K₄ZnAsP (R3m, No. 160) was studied in PBEsol, where its volume equals 34.5 Å³ per atom. Mg2BiCl (R3m) was studied in PBE (remark: without LO-TO splitting), where its highest zone-center phonon frequency equals 244 cm⁻¹. ordered W₀.₂₅Mo₀.₇₅S₂ (P6̄m2, No. 187) (under biaxial strain of -1% in the (0001) plane) was studied in optB88-vdW, where its mean electron effective mass equals 0.56 electron masses. NiFe (C2/m, No. 12) (under uniaxial strain of +3% in the [010] direction, other dimensions fixed) was studied in PW91, where its net magnetic moment equals 1.61 μB per atom. Experiment gives unstrained NiFe (alloy, Fm-3m) a saturation moment per atom of 1.64 μB (magnetic induction). Ti4AlSi3 (Pm) was studied in LDA, where its density of states within about 0.2 eV of the Fermi level equals 0.528 states/eV per atom. HfSi₃C₄ (P3m1, No. 156) was studied in PBE, where its density equals 5.459 g/cm³, its mean distance to the nearest neighbour equals 1.932 Å, its lattice constant a equals 3.193 Å, its lattice constant c equals 10.71 Å and its mean distance from the Hf site to its 4 nearest neighbours equals 2.119 Å. Within PBE, FeIrP (Amm2, No. 38) (under biaxial strain of -1% in the (001) plane) is found to have a net magnetic moment of 0.69 μB per atom. Within PBEsol, RuPdNi₂Si₄ (Pm, No. 6) is found to have a mean distance from the Ru site to its 10 nearest neighbours of 2.595 Å.